DFT (PBEsol) run on NbZr3O8 (Pmm2) (remark: doubtful) finished: density of electronic states g(E) within roughly 0.4 eV on either side of the Fermi level = 0.297 states/eV per atom
DFT (PBE) run on L12 Pd3Fe finished: V/N = 14.7 Å3/atom
DFT (LDA) run on beta-GaN finished: relative energy vs. the wurtzite polymorph = 4.28 meV atom⁻¹
DFT (LDA) run on rhombohedral InGaO3 (R-3, No. 148), [1-100]–[11-20] shear strain: +1.12% finished: calculated min. direct gap = 1.482 eV [measured: unstrained InGaO3 (β-Ga2O3 type, C2/m): band gap = 3.3 eV (approximate)]
SevenNet-0 (machine-learned potential) run on tetragonal V2Se5 (I4/mmm, No. 139), pressure: 1.5 GPa finished: V/N = 35.1 Å3/atom
DFT (PBEsol) run on monoclinic InAlN2 (Cm, No. 8) finished: frequency of the lowest Γ-point optical mode (negative values denote imaginary frequencies) = 89.66 1/cm
PW91 run on trigonal AuCuSn2 (P3m1, No. 156) (remark: doubtful: it includes the strain energy of another functional's geometry) finished: formation enthalpy = -0.12 eV/atom
DFT (PBE) run on rhombohedral Fe2PtNi2 (R-3m, No. 166) finished: magnetization M = 1.39 Bohr magnetons per atom
hybrid DFT (HSE06) run on marcasite-type RuP2 (Pnnm, No. 58) finished: calculated min. direct gap = 1.788 eV
DFT (PBE) run on orthorhombic Pb2ZrTiO6 (Pmm2, No. 25) finished: formation enthalpy = -2.36 eV/atom
DFT (PBEsol) run on Ca2NH (P-3m1) finished: frequency of the lowest Γ-point optical mode (negative values denote imaginary frequencies) = 182.0 1/cm, orientationally averaged electronic relative permittivity εr,∞ = 5.601
PBE0 run on trigonal CuP2SbSe6 (P-31c, No. 163), biaxially strained by +0.8% in the (11-20) plane finished: calculated bandgap = 2.18 eV
DFT (PBEsol) run on HfZrSn2Se8, 2D form finished: ionisation energy = 5.79 eV
DFT (LDA) run on monoclinic SnSi11 (Cm, No. 8), under uniaxial strain of -2.25% in the [001] direction finished: hole effective mass (harmonic mean over directions) = 0.209 m₀
rigid-ion Morse (force field) run on rhombohedral Zn2SnGeO6 (R3, No. 146) finished: bulk modulus = 210 GPa
r2SCAN+D3(BJ) run on tetragonal TiRu2Al (P4/mmm, No. 123) finished: density of electronic states g(E) within roughly 0.2 eV on either side of the Fermi level = 0.577 states/eV per atom, average electron speed at the Fermi level = 4.076 10⁵ m/s
PET-OMAD-S (machine-learned potential) run on rhombohedral ScZnAlO4 (R3m, No. 160), +2% (0001) biaxial strain, out-of-plane dimension fixed finished: strain energy = 10.53 meV atom⁻¹, mean in-plane stress σ∥ (positive = tensile) = 7.460 GPa
SevenNet-l3i5 (machine-learned potential) run on SnGeSiN4 (Pm), -1% biaxial strain in the (100) plane finished: strain energy = 1.859 meV atom⁻¹, mean in-plane stress σ∥ (positive = tensile) = -2.229 GPa
DFT (PBE) run on tetragonal CaMnBi2 (P4/nmm, No. 129) (remark: not the ground state) finished: lattice parameter a = 4.563 Å, unit-cell edge length c = 10.53 Å, theoretical density = 7.774 g/cm3, mean nearest-neighbour (NN) spacing = 3.060 Å, shortest Mn nearest-neighbour distance = 2.815 Å, distance from manganese to the furthest atom in its first coordination sphere = 2.815 Å [measured: a = 4.498, c = 11.069 Å (295 K, neutron powder diffraction)]
GFN1-xTB (tight binding) run on orthorhombic AlB7P8 (Imm2, No. 44), pressure: 1 GPa finished: V/N = 15.7 Å3/atom
DFT (r2SCAN) run on trigonal KMgNiO6I (P312, No. 149), biaxially strained by +3.6% in the (0001) plane finished: V/N = 16.0 Å3/atom
DFT (PBEsol) run on trigonal MgCd2ZnS4 (P3m1, No. 156), under uniaxial strain of -3.6% in the [11-20] direction finished: frequency of the lowest Γ-point optical mode (negative values denote imaginary frequencies) = 33.85 1/cm, orientationally averaged electronic relative permittivity εr,∞ = 5.623, polarization-averaged long-wavelength refractive index = 2.371
DFT (r2SCAN) run on tetragonal Cd7Ge (P4/mmm, No. 123) finished: V/N = 21.6 Å3/atom
MACE-MPA-0 (machine-learned potential) run on In2TeS (Ima2) (remark: doubtful: it relaxed to a cell whose proportions differ from the given one's by over 8%; without LO-TO splitting) finished: highest-frequency Γ mode without LO–TO splitting = 283 1/cm
PBE+D3(BJ) run on O1-NiO2 (P-3m1, No. 164) finished: theoretical density = 4.957 g/cm3, mean nearest-neighbour (NN) spacing = 1.878 Å, lattice parameter a = 2.814 Å, minimum Ni–neighbor distance d_min = 1.878 Å
DFT (PBEsol) run on hexagonal diamond Si (P63/mmc), +2.4% uniaxial strain along [0001], other dimensions held finished: hole effective mass (harmonic mean over directions) = 0.258 m₀, strain energy = 7.313 meV atom⁻¹, σ (uniaxial, tension positive) = 4.800 GPa [measured: unstrained Si (diamond, Fd-3m): hole mass = 0.52 m_e (300 K)]
LAK run on cubic K3InCl6 (Fm-3m, No. 225), pressure: 3 GPa finished: conduction-band effective mass = 0.46 m₀
DFT (PBE) run on α-Sn (Fd-3m, No. 227) (remark: without LO-TO splitting) finished: highest-frequency Γ mode without LO–TO splitting = 174 1/cm [measured: Sn (diamond cubic (alpha-Sn), Fd-3m): highest zone-centre phonon = 198 cm⁻¹ (film, 300 K, Raman spectroscopy)]
DFT (r2SCAN) run on tetragonal NaLaHf2O6 (I-42m, No. 121), biaxially strained by -2% in the (110) plane finished: calculated bandgap = 4.51 eV
r2SCAN+D3(BJ) run on HfZrTa2Te8 (P2/m), +1.2% uniaxial strain along [010] finished: lattice parameter a = 6.618 Å, lattice parameter b = 3.879 Å, unit-cell edge length c = 13.52 Å, theoretical density = 7.907 g/cm3, mean nearest-neighbour (NN) spacing = 2.834 Å, shortest Hf nearest-neighbour distance = 2.851 Å
DFT (PBE) run on rutile MgF2 (P42/mnm), -1.6% biaxial strain in the (001) plane finished: V/N = 11.0 Å3/atom [measured: unstrained MgF2 (P42/mnm): volume = 10.73 Å³/atom (diffraction)]
PET-OMAD-S (machine-learned potential) run on trigonal ScAlN2 (P3m1, No. 156) finished: V/N = 12.3 Å3/atom